Simulation summary

PBEsol predicts that Mg4S3Te [#156] (remark: without LO-TO splitting) has a top zone-centre optical mode of 381 cm⁻¹. r2SCAN gives In2Ga2AlAs5 [R3m] (R3m order with 29% unlike pairs) an atomic volume of 25.0 Å³ per atom. WC gives lanthanum yttrium oxide (LaYO3) [#156] (+0.75% (10-10) biaxial strain) a calculated lowest direct bandgap of 4.349 eV. TPSS predicts that ZrLa2Ba [#187] has a calculated bandgap energy of 0.00 eV. HSE06@PBE gives protoenstatite (magnesium metasilicate) a calculated bandgap energy of 6.77 eV. When MgSiO3 (enstatite, Pbca) is measured, the band gap is 8.8 eV (300 K, normal-incidence specular reflectance). GLLB-SC gives strontium iodide (SrI2) [#225] (-1.5% (001) biaxial strain) a hole effective mass m_h* harmonically averaged over directions of 0.648 mₑ. PBE predicts that MgPb2F6 [#164] has a cell parameter a of 4.106 Å, a c of 9.654 Å, a theoretical density of 6.510 g/cc and a mean nearest-neighbour (NN) spacing of 2.299 Å. GW (G₀W₀@PBE) gives InScN2 [#123] (+1% [110] uniaxial strain, lateral dimensions fixed) a calculated bandgap energy of 0.85 eV. PBEsol predicts that Al2YLaO6 [#155] (+2.4% [11-20] uniaxial strain) has a uniaxial tensile stress (negative in compression) of 6.976 GPa. LAK predicts that NiIrRu2 [#10] has an electronic density of states near the Fermi level (within about 0.2 eV) of 1.226 states/eV per atom and an average v_F of 3.922 10⁵ m/s. PW91 gives MgAg2Sc [#225] an electronic density of states near the Fermi level (within about 0.2 eV) of 0.674 states/eV per atom and an average v_F of 5.209 10⁵ m/s. PET-OMAD-S (machine-learned potential) gives zircon-type LuPO4 [I41/amd] (at 15 GPa) an atomic volume of 10.6 Å³ per atom. Measurements on LuPO4 (I41/amd) at ambient pressure find a volume of 11.40 Å³/atom (diffraction).